DFT results

We ran DFT-PBEsol on Cu3Au-type PdCu3 and found that its V/N is 12.2 Å³ per atom. In experiments on it, the volume is 12.56 Å³/atom (diffraction).
When Ti2CrMoAl12 (space group #123) is calculated with DFT-PBEsol, the unit-cell parameter a is 3.790 Å, the unit-cell edge length c is 16.71 Å, the ρ_calc is 3.925 g/cm^3, the average nearest-neighbour interatomic distance is 2.680 Å, the shortest Mo–neighbor distance in the first coordination shell is 2.680 Å and the maximum first-shell bond length around molybdenum is 2.846 Å.
When MnFeCo2Ni4 (space group #25) is calculated with MEAM (force field), the K0 is 193 GPa.
When CoNi2Si6 (space group #139) is calculated with DFT-PBE, the average DOS within approximately ±0.2 eV of the Fermi level is 0.157 states/eV per atom.
We ran PET-MAD-S 1.6 (machine-learned potential) on PbHgSe2 (space group #166) and found that its lowest optical-branch frequency at the BZ center (negative for an imaginary mode) is 47.17 cm^-1.
We ran DFT (LDA) on H2CdO2 (space group #8) and found that its GH is 22.15 GPa, its E_VRH is 61.54 GPa and its total energy with respect to the P-3m1 structure is -20.52 meV/atom.
We ran DFT (r2SCAN) on alpha-Bi2O3 (space group P21/c) and found that its unit-cell parameter a is 5.882 Å, its unit-cell edge length c is 7.498 Å, its ρ_calc is 9.305 g/cm^3, its average nearest-neighbour interatomic distance is 2.159 Å, its cell angle beta (conventional cell) is 112.8 degrees and its shortest Bi–X distance (X any atom) is 2.133 Å. Experimentally, Bi2O3 (P21/c) has a = 5.849, b = 8.164, c = 7.504 Å (alpha, monoclinic, 300 K, synchrotron powder XRD, on the paper's own axes) and a density of 9.2 g/cm³ (α, directly measured density).
We ran PBE+D3(BJ) on Bi7AsSe4 (space group P3m1) and found that its V/N is 29.0 Å³ per atom.
When Hf3NbN4 (space group #166) is calculated with PET-OMAD-S (machine-learned potential), the elastic modulus C44 is 202.7 GPa, the ν_VRH is 0.246, the vL (polycrystal) is 5.996 km/s, the isotropic aggregate VS is 3.478 km/s and the Debye characteristic temperature from elastic data is 514.4 K.
When TiFeO3 (space group R3c) is calculated with DFT-PBE, the ρ_calc is 4.799 g/cm^3, the average nearest-neighbour interatomic distance is 1.935 Å, the unit-cell parameter a is 5.104 Å, the unit-cell edge length c is 13.96 Å and the shortest Fe–X distance (X any atom) is 2.044 Å. Experimentally, it has a density of 4.9 g/cm³ (wangdaodeite (LiNbO3 type)) and a = 5.124, c = 13.733 Å (LiNbO3-type, natural grains in shocked meteorite, electron diffraction).
We ran DFT (r2SCAN) on Sn2SbI (space group P-6m2) (remark: without LO-TO splitting) and found that its highest phonon wavenumber at q = 0 (without LO–TO splitting) is 142 cm^-1.
We ran PET-MAD-S 1.6 (machine-learned potential) on ZnI2O6 (space group #4) (+1.5% biaxial strain in the (001) plane) and found that its E(ε) − E(0) is 1.264 meV/atom and its mean in-plane stress σ∥ (positive = tensile) is 0.891 GPa.